Calculated properties

Crystal  Symmetry  Case  Theory  Remark  Result  measured
Ti₂Co₈Zn₃InGa₂  I4/mmm  -  PET-OMat-S (machine-learned potential)  -  shear modulus (Hill average) 73.81 GPa; Young's modulus (Hill average) 192.8 GPa; elastic constant C11 232.3 GPa; elastic constant C12 127.3 GPa; elastic constant C13 136.0 GPa; elastic constant C33 225.7 GPa  -
Ga₅AgSeS₇  R3m  -  PET-OMat-S (machine-learned potential)  -  elastic constant C11 107.8 GPa; elastic constant C12 58.39 GPa; elastic constant C13 38.85 GPa; elastic constant C33 122.9 GPa; elastic constant C44 11.34 GPa  -
Sn₄ZrSTe₉  Cm  -  DFT (LDA)  doubtful: it includes the strain energy of another functional's geometry  formation energy -0.30 eV/atom  -
Mn2SiGe  P21  -0.8% biaxial strain in the (001) plane  PBEsol+DMFT  -  largest lasting moment of a d shell in the paramagnet 0.802 μB; largest instantaneous moment of a d shell 2.037 μB; mass enhancement of the quasiparticles 1.954  -
NbSnPtS₆  P3m1  sheared by +2.25% between the [11̄00] and [112̄0] axes  MS-PBEl  -  density of states within about 0.2 eV of the Fermi level 0.254 states/eV per atom  -
ScCoTiSi₂  C2/m  -  MS-B86bl  -  density of states within about 0.2 eV of the Fermi level 0.532 states/eV per atom  -
La₂OsIrSi₄  Amm2  -  DFT-HSE06  doubtful: it includes the strain energy of another functional's geometry  formation energy -0.96 eV/atom  -
SrLa₂SnO₆  R3̄  -  DFT-r2SCAN  -  volume 15.7 Å³/atom  -
C22H24S2  P-1  at 0.5 GPa  HSE06+D3  -  volume 9.0 Å³/atom  C22H24S2 (P-1) at ambient pressure: volume 9.79 Å³/atom (300 K, diffraction)
Na2HgSiSSe3  Cm  -  DFT-HSE06  -  density 4.433 g/cm³; mean distance to the nearest neighbour 2.409 Å; lattice constant a 7.795 Å; lattice constant b 8.082 Å; lattice constant c 6.924 Å; β of the conventional cell 111.0 °  -
Y₄SnSbS₂  P2/m  -  r²SCAN+SOC  -  formation energy -1.68 eV/atom  -
V₃CdN₂  P6₃/mmc  -  DFT-HSE06  -  calculated band gap 0.00 eV  -
Ag₁₂CuIn₃  P4/mmm  uniaxial strain ε = -1.2% along [110]  DFT-r2SCAN  -  lattice constant a 4.128 Å; lattice constant c 16.60 Å; density 9.994 g/cm³; mean distance to the nearest neighbour 2.865 Å; shortest distance from Cu to its first shell of neighbours 2.806 Å; longest distance from Cu to its first shell of neighbours 2.937 Å  -
C₁₀H₁₄O₄Pt  P1̄  under an applied pressure of 4 GPa  rVV10  doubtful  electron effective mass 2.47 m_e  -
AgLaSe2  R-3m  -  MACE-MPA-0 (machine-learned potential)  -  lowest optical phonon at the zone centre (negative if imaginary) 32.27 cm⁻¹  -
FeRhPt  I4mm  +1.2% shear strain between [001] and [100]  DFT-PBEsol  not the ground state  density of states within about 0.2 eV of the Fermi level 1.325 states/eV per atom; mean Fermi velocity 3.396 10⁵ m/s; spin polarisation near the Fermi level 25.88 %; largest spin moment on one atom 2.601 μB; energy relative to the unstrained cell 0.827 meV/atom; shear stress 1.667 GPa  -